{"formula": "γ-CuCl", "xc": "rev-vdW-DF2", "shear modulus (Hill average) [GPa]": 6.47, "Young's modulus (Hill average) [GPa]": 18.68, "elastic constant C11 [GPa]": 61.00, "elastic constant C12 [GPa]": 52.10, "elastic constant C44 [GPa]": 8.31, "measured": "shear modulus 8.9 GPa, Young's modulus 24.8 GPa, C11 45.4 GPa (sphalerite), C12 36.3 GPa (single crystal, 300 K), C44 13.6 GPa (nantokite)"}
{"formula": "PbGa2O4", "sg": "Cc", "case": "-0.75% biaxial strain in the (001) plane", "xc": "PBE0@PBE", "calculated band gap [eV]": 5.49}
{"formula": "Ir3Ru4", "sg": "R-3m", "xc": "PET-OMat-S (machine-learned potential)", "lowest optical phonon at the zone centre (negative if imaginary) [cm⁻¹]": 63.99}
{"formula": "layered perovskite RuSr2O4", "sg": "I4/mmm", "case": "(001) in-plane biaxial strain of +1.6%, no out-of-plane cell relaxation", "xc": "MACE-MPA-0 (machine-learned potential)", "energy relative to the unstrained cell [meV/atom]": 5.442, "mean in-plane stress, positive in tension [GPa]": 3.663}